| crystal | space group | system | measured | theory | remark | result |
|---|---|---|---|---|---|---|
| monoclinic AuAg3Sn4 | P2/m | - | - | PW91 | without LO-TO splitting | ω_max(Γ) 183 cm^-1 |
| β-NiZn | Pm-3m | - | - | PBE+rVV10L | - | density of states within about 0.2 eV of the Fermi energy 0.594 states/eV per atom; average Fermi velocity 4.449 10⁵ m/s |
| cubic LaZn | Pm-3m | - | - | PBE+rVV10L | without LO-TO splitting | ω_max(Γ) 118 cm^-1 |
| monoclinic B3Al2NP4 | Cm | - | - | DFT-PBEsol | - | density 2.426 g/cm3; mean distance to the closest neighbouring atom 1.856 Å; a 6.087 Å; cell length b 3.506 Å; unit-cell edge length c 14.52 Å; conventional unit-cell parameter β 97.80 degrees |
| cubic TiO2 (titanium dioxide) | Fm-3m | lattice fixed to that of ZrO2 | unstrained TiO2 (rutile, P42/mnm): highest zone-centre phonon 826 cm⁻¹ (Raman-active B2g mode) | DFT-PBE | without LO-TO splitting | ω_max(Γ) 428 cm^-1 |
| rhombohedral CoPd | R-3m | - | Co0.5Pd0.5 (alloy, Fm-3m): ordered moment 1.97 μB (for Co, magnetic diffuse neutron scattering) | DFT-PBE | - | density of states within about 0.2 eV of the Fermi energy 1.147 states/eV per atom; average Fermi velocity 3.441 10⁵ m/s; DOS spin polarization near EF -74.85 %; highest spin magnetic moment among all atomic sites 1.969 Bohr magnetons; energy relative to the P3m1 phase 38.70 meV per atom |
| wurtzite Si0.5Ge0.5 | - | - | - | DFT-r2SCAN | - | GH 62.71 GPa; VRH Young's modulus 150.9 GPa; elastic stiffness c11 178.3 GPa; elastic stiffness c12 45.51 GPa; elastic stiffness c13 27.78 GPa |
| cubic ordered Hf0.75Zr0.25O2 | Pm-3m | - | - | PBE+U | - | cell volume per atom 10.9 Å³ per atom |
| monoclinic Ga2Al5As7 | C2 | (100) biaxial strain, ε = +3% | - | PBE0@PBE | - | computed Eg 2.38 eV |
| monoclinic ordered Sn0.25Ge0.75Se | Pm | sheared by +3.38% between the [010] and [001] axes | - | DFT (LDA) | - | me* 0.17 mₑ |
| Ag | Fm-3m | - | shear modulus 28 GPa (fcc), Young's modulus 80 GPa (fcc), C11 124 GPa (single crystal, 300 K), C12 89.4 GPa (single crystal), C44 46.1 GPa (A1, single crystal, 298 K, adiabatic) | PBE+SOC | - | average Fermi velocity 14.18 10⁵ m/s; GH 26.99 GPa; VRH Young's modulus 73.67 GPa; elastic stiffness c11 106.2 GPa; elastic stiffness c12 82.96 GPa; elastic stiffness c44 46.88 GPa |
| Ga2AsBr | R3m | +1% biaxial strain in the (0001) plane | - | rev-vdW-DF2 | - | computed Eg 1.09 eV |
| trigonal ordered AlAs0.5Sb0.5 | P3m1 | (0001) biaxial strain, ε = -2% | - | PET-OMAD-S (machine-learned potential) | - | strain energy 8.085 meV per atom; mean in-plane stress σ∥ (positive = tensile) -2.639 GPa |
| hexagonal MgMn6Sn6 | P6/mmm | (0001) biaxial strain, ε = -0.5% | unstrained MgMn6Sn6 (P6/mmm): ordered moment 2.32 μB (powder, for Mn, 2 K, neutron diffraction) | DFT-PBEsol | - | density of states within about 0.4 eV of the Fermi energy 0.607 states/eV per atom; DOS spin polarization near EF -28.86 %; highest spin magnetic moment among all atomic sites 2.284 Bohr magnetons; strain energy 0.827 meV per atom; mean in-plane stress σ∥ (positive = tensile) -1.386 GPa |
| monoclinic NaMg4LaP4 | P2/m | - | - | PBEsol+D3(BJ) | - | me* 0.42 mₑ |
| tetragonal Sn2CS2 | I4/mmm | - | - | DFT (LDA) | - | cell volume per atom 17.3 Å³ per atom |
| rhombohedral In3Ga2P2As3 | R3m | (0001) biaxial strain, ε = -0.5% | - | r2SCAN+rVV10 | - | strain energy 0.558 meV per atom; mean in-plane stress σ∥ (positive = tensile) -0.726 GPa |
| triclinic In2YAlN4 | P1 | - | - | mBJ | doubtful | orientationally averaged effective hole mass (harmonic average) 1.645 mₑ |
| Ge2SbAlTe5 | P3m1 | - | - | DFT (LDA) | - | E_form -0.17 eV/atom |
| monoclinic HfNb2TiC4 | C2/m | (001) biaxial strain, ε = +1.2% | - | DFT-PBEsol | - | cell volume per atom 11.2 Å³ per atom |
| orthorhombic SnGe2SiO8 | Cmm2 | - | - | DFT-PBEsol | - | lowest Γ-point phonon frequency excluding acoustic modes (imaginary reported as negative) 143.6 cm^-1 |
| hexagonal CrS (chromium(II) sulfide) | P63/mmc | - | CrS (monoclinic, C2/c): ordered moment 3.4 μB (for Cr, neutron diffraction) | revTPSS | - | density of states within about 0.2 eV of the Fermi energy 0.668 states/eV per atom; average Fermi velocity 2.843 10⁵ m/s; highest spin magnetic moment among all atomic sites 2.666 Bohr magnetons |
| hexagonal CuScO2 (copper scandium oxide) | P63/mmc | lattice fixed to that of CuGaO2 | unstrained CuScO2 (phase not stated): optical gap 3.3 eV | GW (G0W0@PBEsol) | - | computed Eg 2.98 eV |
| A15 trivanadium silicide | Pm-3n | (001) biaxial strain, ε∥ = +2%, ε⊥ = 0 | - | PW91 | - | density of states within about 0.2 eV of the Fermi energy 1.509 states/eV per atom |
| trigonal SnSi5C6 | P3m1 | - | - | GFN1-xTB (tight binding) | - | transverse sound velocity vt of the polycrystalline aggregate 5.605 km s⁻¹; elastic Debye temperature θD 818.1 K |
| trigonal GeSc4Te7 | P-3m1 | - | - | rev-vdW-DF2 | - | cell volume per atom 29.2 Å³ per atom |
| tetragonal ordered BeSe0.5S0.5 | P-4m2 | - | - | PBEsol+D3(BJ) | - | E_form -0.93 eV/atom |
| orthorhombic Fe2GaO4 | Imma | - | - | DFT-PBEsol | - | highest spin magnetic moment among all atomic sites 3.576 Bohr magnetons |
| InSn | Cmme | at 1 GPa | - | MACE-MPA-0 (machine-learned potential) | doubtful: it relaxed to a cell whose proportions differ from the given one's by over 8% | lowest Γ-point phonon frequency excluding acoustic modes (imaginary reported as negative) 31.01 cm^-1 |
| trigonal GaInAsBi | P3m1 | - | - | DFT (LDA) | - | B0 53 GPa |
| tetragonal Ir4NiSi10 | I4/m | - | - | DFT-PBE | - | density of states within about 0.4 eV of the Fermi energy 0.303 states/eV per atom |
| orthorhombic W2TiVO8 | Immm | (001) biaxial strain, ε∥ = +2.4%, ε⊥ = 0 | - | DFT-r2SCAN | not the ground state | total magnetic moment per atom 0.25 Bohr magnetons per atom |